Simulation summary

Al3C5Zr3 (P6_3/mmc, hexagonal), under biaxial strain of +1% in the (0001) plane by r2SCAN → a-axis lattice constant 3.382 Å, c lattice constant 27.50 Å, crystal density 5.056 g/cm³, mean NN distance 2.154 Å, smallest first-neighbour distance of zirconium 2.316 Å, longest Zr bond length in the first coordination shell 2.506 Å; vs experiment: unstrained Al3C5Zr3 (P63/mmc): a = 3.347, c = 27.642 Å (powder, X-ray diffraction), density 5.02 g/cm³ (ceramic)
MgZnSn2O6 (R3), +2% biaxial strain in the (0001) plane by PBE → calculated Eg (direct) 1.757 eV
CrNiO4 (Cmcm, orthorhombic), ε_[100] = +1%, uniaxial by PBE → largest local spin magnetic moment μ_spin 1.484 Bohr magnetons
NbO4Ru (Cmmm, orthorhombic), at 5 gigapascals by PBEsol → magnetic moment per atom 0.0 μ_B/atom
TiMoSi4 (Amm2) by PBEsol → a-axis lattice constant 3.567 Å, length of lattice vector b 3.458 Å, c lattice constant 13.48 Å, crystal density 5.117 g/cm³, mean NN distance 2.487 Å, smallest first-neighbour distance of molybdenum 2.583 Å
SiSn7 (Cm, monoclinic), +1.5% equibiaxial strain in (001), other strain components zero by r2SCAN+D3(BJ) → calculated bandgap energy 0.0 eV
CNNbTa (P3m1, trigonal), +2.4% equibiaxial strain in (0001), other strain components zero by PET-OMAD-S (machine-learned potential) → strain energy per atom 23.23 meV atom⁻¹, average in-plane stress (σxx + σyy)/2 (tensile > 0) 10.76 GPa
AsMn2PS6, ultrathin sheet, +3% equibiaxial in-plane strain by SevenNet-l3i5 (machine-learned potential) → strain energy per atom 10.87 meV atom⁻¹, average in-plane stress σ2D (+ tensile, − compressive) 1.752 N/m